Computed values

When La2BiAlO6 (P-6m2) is calculated with TPSS (remark: doubtful: it includes the strain energy of another functional's geometry), the formation energy is -2.72 eV/atom.
When Ru9Rh (P-6m2, hexagonal) ((0001) in-plane biaxial strain of +2.4%) is calculated with r2SCAN meta-GGA, the density of states within about 0.2 eV of the Fermi level is 0.879 states/eV per atom, the energy relative to the unstrained cell is 29.49 meV/atom and the mean in-plane stress, positive in tension is 14.18 GPa.
When Cu2PdSn (P21/m, monoclinic) ((001) in-plane biaxial strain of -0.5%) is calculated with r2SCAN meta-GGA, the density of states within about 0.2 eV of the Fermi level is 0.342 states/eV per atom, the energy relative to the unstrained cell is 0.388 meV/atom and the mean in-plane stress, positive in tension is -0.829 GPa.
When ordered Sc0.5Al0.5N (P4/mmm, tetragonal) ([100] axis strained uniaxially by +2%) is calculated with RPBE, the energy relative to the unstrained cell is 4.720 meV/atom and the uniaxial stress, positive in tension is 7.366 GPa.
When Sc3AlIn2N6 (P31m, trigonal) is calculated with r2SCAN meta-GGA, the volume is 13.9 Å³/atom.
We ran GGA-PBEsol on B2 AuZn (Pm-3m, cubic) and found that its density of states within about 0.4 eV of the Fermi level is 0.232 states/eV per atom.
We ran SCAN on karrooite (MgTi2O5) (Cmcm) (remark: doubtful) and found that its mean electron effective mass is 1.89 m_e.
We ran r2SCAN meta-GGA on Sr2MnP2O9 (P21/m, monoclinic) and found that its net magnetic moment is 0.21 μB/atom.
When Mo2Ta2TiSe10 (P3m1, trigonal) is calculated with rev-vdW-DF2, the volume is 21.0 Å³/atom.
When ordered Mg0.75Zn0.25O (P4/mmm, tetragonal) (pressure: 5 GPa) is calculated with GGA-PBE, the volume is 9.6 Å³/atom.
When NbSTe (P3m1, trigonal) is calculated with PBE+D3(BJ), the volume is 21.8 Å³/atom.
We ran r2SCAN meta-GGA on ScIn2GaO6 (P-6m2, hexagonal) and found that its volume is 12.2 Å³/atom.
When Hf2Zr3O10 (R-3m) (+1% biaxial strain in the (0001) plane) is calculated with GGA-PBEsol, the lattice constant a is 3.605 Å, the lattice constant c is 43.20 Å, the density is 8.099 g/cm³, the mean distance to the nearest neighbour is 2.169 Å, the shortest distance from O to its first shell of neighbours is 2.150 Å and the longest distance from O to its first shell of neighbours is 2.203 Å.
When NiCu3 (Pm-3m) is calculated with EAM (force field), the shear modulus (Hill average) is 61.11 GPa, the Young's modulus (Hill average) is 158.9 GPa, the elastic constant C11 is 177.2 GPa, the elastic constant C12 is 110.3 GPa, the elastic constant C44 is 91.41 GPa and the Poisson's ratio (Hill average) is 0.300.
When KNaSe (P4/nmm, tetragonal) is calculated with GGA-PBEsol, the volume is 30.9 Å³/atom. Measurements on KNaSe (Pnma) find a volume of 28.00 Å³/atom (diffraction).
When cubic perovskite calcium stannate (Pm-3m, cubic) is calculated with r2SCAN meta-GGA, the calculated smallest direct gap is 3.585 eV.